First-principles data

| compound | symmetry | case | method | result | experiment |
|---|---|---|---|---|---|
| ScB7N8 | Cm | +2% [010] uniaxial strain | PBE+D3(BJ) | lattice constant a 14.61 Å; b-axis lattice constant 2.621 Å; unit-cell edge length c 8.626 Å; calculated density 2.535 g/cm3; average nearest-neighbour interatomic distance 1.482 Å; shortest bond length from B to its first coordination sphere 1.389 Å | - |
| tungsten molybdenum silicide W2MoSi6 | C222 | +4.5% [100] uniaxial strain | PBEsol | lattice constant a 4.782 Å; b-axis lattice constant 7.912 Å; unit-cell edge length c 6.508 Å; calculated density 8.526 g/cm3; average nearest-neighbour interatomic distance 2.543 Å; shortest bond length from Mo to its first coordination sphere 2.565 Å | - |
| ordered Sc0.5Al0.5N | P4/mmm | - | PBEsol | lattice constant a 3.034 Å; unit-cell edge length c 4.311 Å; calculated density 4.183 g/cm3; average nearest-neighbour interatomic distance 2.145 Å | - |
| FeSi-type ruthenium monosilicide | - | - | PBEsol | lattice constant a 4.691 Å; calculated density 8.311 g/cm3; average nearest-neighbour interatomic distance 2.382 Å; shortest bond length from Ru to its first coordination sphere 2.382 Å; maximum first-shell Ru–neighbour separation r_max 2.874 Å | a = 4.701 Å (powder), density 8.25 g/cm³ (FeSi type) |
| MgSO4 | Cmcm | -1% biaxial strain in the (001) plane | r2SCAN | lattice constant a 5.120 Å; b-axis lattice constant 7.796 Å; unit-cell edge length c 6.475 Å; calculated density 3.093 g/cm3; average nearest-neighbour interatomic distance 1.555 Å; shortest bond length from Mg to its first coordination sphere 1.995 Å | MgSO4 (Cmcm): a = 5.175, b = 7.876, c = 6.495 Å (300 K, diffraction, on the paper's own axes); unstrained MgSO4 (orthorhombic, Cmcm): density 2.96 g/cm³ |
| gallium niobium selenide GaNbSe4 | P2/m | under biaxial strain of -0.8% in the (100) plane | PBE+D3(BJ) | lattice constant a 5.857 Å; b-axis lattice constant 3.478 Å; unit-cell edge length c 6.461 Å; calculated density 6.038 g/cm3; average nearest-neighbour interatomic distance 2.553 Å; shortest bond length from Ga to its first coordination sphere 2.526 Å | - |
| intermetallic TiTaAl6 | C2/m | - | PBE | lattice constant a 9.436 Å; b-axis lattice constant 3.846 Å; unit-cell edge length c 7.693 Å; calculated density 5.091 g/cm3; average nearest-neighbour interatomic distance 2.714 Å; conventional-cell β 114.1 ° | - |
| TiBiFe2O6 | R3 | +2% biaxial strain in the (0001) plane | PBEsol | lattice constant a 5.375 Å; unit-cell edge length c 13.71 Å; calculated density 6.747 g/cm3; average nearest-neighbour interatomic distance 2.000 Å; shortest bond length from Bi to its first coordination sphere 2.294 Å; maximum first-shell Bi–neighbour separation r_max 2.456 Å | - |
| Ti5C2N3 | C2/m | under biaxial strain of +0.5% in the (001) plane | r2SCAN | lattice constant a 9.615 Å; b-axis lattice constant 4.289 Å; unit-cell edge length c 6.769 Å; calculated density 5.152 g/cm3; average nearest-neighbour interatomic distance 2.118 Å; shortest bond length from C to its first coordination sphere 2.103 Å | - |
| chromium tantalum nitride CrTaN2 | P4/mmm | magnetic moments reversed on every other (001) plane | PBE | lattice constant a 3.065 Å; unit-cell edge length c 4.257 Å; calculated density 10.84 g/cm3; average nearest-neighbour interatomic distance 2.128 Å | - |
| pyrite-type ruthenium disulfide | Pa-3 | - | r2SCAN | lattice constant a 5.630 Å; calculated density 6.148 g/cm3; average nearest-neighbour interatomic distance 2.240 Å; shortest bond length from S to its first coordination sphere 2.181 Å; maximum first-shell S–neighbour separation r_max 2.360 Å | a = 5.59 Å (laurite, natural crystal, X-ray diffraction), density 6.14 g/cm³ (C2 type) |
| hafnium vanadium sulfide HfVS4 | P-6m2 | - | PBE+D3(BJ) | lattice constant a 3.341 Å; unit-cell edge length c 11.75 Å; calculated density 5.229 g/cm3; average nearest-neighbour interatomic distance 2.456 Å; shortest bond length from V to its first coordination sphere 2.402 Å; maximum first-shell V–neighbour separation r_max 2.402 Å | - |
| cesium nickel cadmium oxide Cs6NiCdO2 | P-6m2 | - | PBE | lattice constant a 8.402 Å; unit-cell edge length c 7.294 Å; calculated density 3.726 g/cm3; average nearest-neighbour interatomic distance 3.125 Å; shortest bond length from Cs to its first coordination sphere 2.845 Å; maximum first-shell Cs–neighbour separation r_max 2.870 Å | - |
| alpha-sodium hydroxide | - | - | PBE | lattice constant a 3.436 Å; b-axis lattice constant 11.47 Å; unit-cell edge length c 3.421 Å; calculated density 1.971 g/cm3; average nearest-neighbour interatomic distance 1.426 Å; shortest bond length from O to its first coordination sphere 0.973 Å | a = 3.404 Å (alpha, orthorhombic, 300 K, Cmcm setting, synchrotron powder X-ray diffraction, on the paper's own axes), density 2.03 g/cm³ |
| Sb2SSeTe | R3m | under biaxial strain of -0.75% in the (0001) plane | PBE+D3(BJ) | lattice constant a 4.027 Å; unit-cell edge length c 28.43 Å; calculated density 6.014 g/cm3; average nearest-neighbour interatomic distance 2.849 Å; shortest bond length from S to its first coordination sphere 2.704 Å; maximum first-shell S–neighbour separation r_max 2.704 Å | - |
| InAlPAs | Pmm2 | - | PBEsol | lattice constant a 4.078 Å; b-axis lattice constant 4.087 Å; unit-cell edge length c 17.29 Å; calculated density 4.282 g/cm3; average nearest-neighbour interatomic distance 2.485 Å; shortest bond length from P to its first coordination sphere 2.400 Å | - |
| tantalum pentoxide | Cmmm | under biaxial strain of +0.5% in the (001) plane | PBEsol | lattice constant a 3.865 Å; b-axis lattice constant 13.08 Å; unit-cell edge length c 3.863 Å; calculated density 7.513 g/cm3; average nearest-neighbour interatomic distance 1.943 Å; shortest bond length from Ta to its first coordination sphere 1.912 Å | unstrained Ta2O5 (phase not stated): density 8.2 g/cm³ (printed as specific gravity) |
| intermetallic NiAuSn8 | C222 | under biaxial strain of +1% in the (001) plane | LDA | lattice constant a 6.400 Å; b-axis lattice constant 11.45 Å; unit-cell edge length c 6.324 Å; calculated density 8.636 g/cm3; average nearest-neighbour interatomic distance 2.695 Å; shortest bond length from Ni to its first coordination sphere 2.678 Å | - |
| ordered Mo0.5W0.5S2 | P-6m2 | at 1 GPa | PBE+D3(BJ) | lattice constant a 3.142 Å; unit-cell edge length c 11.95 Å; calculated density 6.632 g/cm3; average nearest-neighbour interatomic distance 2.400 Å | - |
| MnSbSe2I | C2/m | spin-restricted | PBE | lattice constant a 13.50 Å; b-axis lattice constant 3.827 Å; unit-cell edge length c 9.302 Å; calculated density 6.389 g/cm3; average nearest-neighbour interatomic distance 2.546 Å | MnSbSe2I (C2/m): a = 13.319, b = 4.036, c = 10.105 Å (153 K, X-ray diffraction, on the paper's own axes) |
| thallium nickel titanium oxide TlNiTi3O8 | Cm | - | PBE+U | lattice constant a 12.52 Å; b-axis lattice constant 3.888 Å; unit-cell edge length c 6.599 Å; conventional-cell β 107.7 ° | - |
| orthorhombic samarium barium copper oxide | - | under biaxial strain of -1.2% in the (001) plane | PBEsol | lattice constant a 3.758 Å; b-axis lattice constant 3.829 Å; unit-cell edge length c 11.65 Å; calculated density 7.209 g/cm3; average nearest-neighbour interatomic distance 2.057 Å; shortest bond length from Ba to its first coordination sphere 2.692 Å | Ba2SmCu3O7 (Pmmm): a = 3.85, b = 3.906, c = 11.734 Å (diffraction, on the paper's own axes) |
| A15 Nb3Si | Pm-3n | - | r2SCAN | lattice constant a 5.095 Å; calculated density 7.703 g/cm3; average nearest-neighbour interatomic distance 2.623 Å; shortest bond length from Nb to its first coordination sphere 2.548 Å; maximum first-shell Nb–neighbour separation r_max 3.120 Å | a = 5.091 Å (X-ray diffraction); Nb3Si (Ti3P type, P42/n): density 7.53 g/cm³ |
| barium iron arsenide Ba2FeAs2 | Ibam | - | PBE | lattice constant a 6.991 Å; b-axis lattice constant 13.56 Å; unit-cell edge length c 6.338 Å | - |
| erbium manganese antimonide Er3Mn3Sb4 | Fdd2 | - | PBE | lattice constant a 13.68 Å; b-axis lattice constant 13.92 Å; unit-cell edge length c 9.751 Å | - |
| PtIrGe2 | Pmc21 | +1.6% biaxial strain in the (001) plane | PBEsol | lattice constant a 3.734 Å; b-axis lattice constant 6.279 Å; unit-cell edge length c 5.479 Å; calculated density 13.77 g/cm3; average nearest-neighbour interatomic distance 2.476 Å; shortest bond length from Ir to its first coordination sphere 2.472 Å | - |
| Ga3PAs2 | P3m1 | - | PBE | lattice constant a 4.005 Å; unit-cell edge length c 9.815 Å; calculated density 4.750 g/cm3; average nearest-neighbour interatomic distance 2.434 Å | - |
| WVSe4 | P-6m2 | -0.75% uniaxial strain along [1-100] | PBE+D3(BJ) | lattice constant a 3.268 Å; unit-cell edge length c 12.56 Å; calculated density 7.832 g/cm3; average nearest-neighbour interatomic distance 2.502 Å; shortest bond length from Se to its first coordination sphere 2.473 Å; maximum first-shell Se–neighbour separation r_max 2.536 Å | - |
| CaB2CrO6 | R-3 | - | PBE+U | lattice constant a 4.791 Å; unit-cell edge length c 15.80 Å | - |
| HfMo5CN5 | P3m1 | under biaxial strain of -1.5% in the (0001) plane | PBE | lattice constant a 2.860 Å; unit-cell edge length c 17.31 Å; calculated density 10.03 g/cm3; average nearest-neighbour interatomic distance 2.177 Å; shortest bond length from Mo to its first coordination sphere 2.163 Å; maximum first-shell Mo–neighbour separation r_max 2.208 Å | - |
| theta-CuGa2 | P4/mmm | +3% biaxial strain in the (001) plane | LDA | lattice constant a 2.873 Å; unit-cell edge length c 5.551 Å; calculated density 7.355 g/cm3; average nearest-neighbour interatomic distance 2.497 Å; shortest bond length from Ga to its first coordination sphere 2.471 Å; maximum first-shell Ga–neighbour separation r_max 2.873 Å | unstrained CuGa2 (θ, tetragonal, P4/mmm): a = 2.83, c = 5.839 Å |
| Ga2BP3 | Imm2 | at 20 GPa | r2SCAN | lattice constant a 3.419 Å; b-axis lattice constant 10.41 Å; unit-cell edge length c 4.993 Å; calculated density 4.545 g/cm3; average nearest-neighbour interatomic distance 2.022 Å; shortest bond length from B to its first coordination sphere 1.899 Å | - |